How well do first-principles methods describe C6H7O2N3 (P212121)?

Volume. In the lab it is 9.30 Å³/atom (293 K, diffraction). Calculations give 8.66 Å³/atom with r2SCAN+D4.